Simulation summary

* La1 Mg2 Pd2 Si4 Y1 (C222): DFT-HSE06 cell volume per atom 19 Å3/atom
* In2GeSTe2 (P3m1): r2SCAN+SOC cell volume per atom 27 Å3/atom
* chalcopyrite-type CuPN2: DFT-PBEsol cell volume per atom 9 Å3/atom
* Pd2CuSn4 (R-3m), at 4 GPa: DFT-r2SCAN cell volume per atom 20 Å3/atom
* In2 Ni1 Pd1 (Fm-3m): DFT-r2SCAN cell volume per atom 16 Å3/atom
* Ni3 Ti2 (C2/m): PET-OMat-S (machine-learned potential) cell volume per atom 13 Å3/atom
* Mg1 Na2 Se4 Si1 (I-42m): DFT-PBEsol cell volume per atom 23 Å3/atom
* Al1 As1 Ga1 In2 P3 (Cm), -0.5% biaxial strain in the (010) plane: DFT-r2SCAN cell volume per atom 23 Å3/atom
* Al1 Cs1 F4 (P4/mmm): DFT (LDA) cell volume per atom 14 Å3/atom [observed: Al1 Cs1 F4 (P-62m): volume 16.12 Å³/atom (diffraction)]
* rhombohedral BaTiO3 (R3m): DFT (LDA) cell volume per atom 12 Å3/atom [observed: volume 12.85 Å³/atom (diffraction)]
* In1 Pt1 Rh1 Zr1 (I-4m2): PET-OMat-S (machine-learned potential) cell volume per atom 18 Å3/atom
* kesterite-type Cu2ZnSnSe4, +1% biaxial strain in the (100) plane: DFT-r2SCAN cell volume per atom 23 Å3/atom [observed: unstrained Cu2ZnSnSe4 (I-42m): volume 22.93 Å³/atom (diffraction)]
* LiO (P42/mnm): MACE-MPA-0 (machine-learned potential) cell volume per atom 10 Å3/atom [observed: LiO (P63/mmc): volume 8.47 Å³/atom (diffraction)]
* rutile IrO2: vdW-DF-cx cell volume per atom 11 Å3/atom [observed: volume 10.68 Å³/atom (diffraction)]
* CsRbY2Se4 (P-6m2): PET-OMAD-S (machine-learned potential) cell volume per atom 30 Å3/atom
* K2 Li2 S1 Se1 (P4mm): optB88-vdW cell volume per atom 23 Å3/atom
* MnP-type NiSi (Pnma): DFT-HSE06 cell volume per atom 12 Å3/atom [observed: volume 12.10 Å³/atom (diffraction)]
* N2 Y1 Zr1 (C2/m): DFT-r2SCAN cell volume per atom 13 Å3/atom
* Fe1 Pd2 Pt1 (Fmmm): DFT-HSE06 cell volume per atom 15 Å3/atom
* Mg4 S1 Se2 Te1 (P-4m2): r2SCAN+D4 cell volume per atom 27 Å3/atom
* Cu1 In2 Ti2 Zr1 (I4/mmm): r2SCAN+SOC cell volume per atom 18 Å3/atom
* Mg1 N2 Ta1 (R-3m): SG4 cell volume per atom 10 Å3/atom
* C4 Nb1 Ta1 V2 (Pmm2): vdW-DF3-opt1 cell volume per atom 10 Å3/atom
* As1 Cd1 Se3 (R-3): r2SCAN+D3(BJ) cell volume per atom 26 Å3/atom
* Cd4 S2 Se1 Te1 (C2/m): PET-OMat-S (machine-learned potential) cell volume per atom 24 Å3/atom
* Ba1 Ga1 Hg1 Zn2 (Imm2), at 2 GPa: HISS+SOC cell volume per atom 23 Å3/atom
* Mn2 N1 (P63/mmc), +1.2% biaxial strain in the (0001) plane: DFT-r2SCAN cell volume per atom 9 Å3/atom
* Hf1 N1 Sc2 (Immm): SG4 cell volume per atom 18 Å3/atom
* Br3 Cl3 Rb2 Te1 (Cm): PBEsol+D3(BJ) cell volume per atom 29 Å3/atom
* RbHS (I4mm): PBE0 cell volume per atom 30 Å3/atom
* Ag3LuBr6 (R3): DFT-PBEsol cell volume per atom 27 Å3/atom
* C4 Mo3 Nb1 Ti4 (R3m): DFT-HSE06 cell volume per atom 13 Å3/atom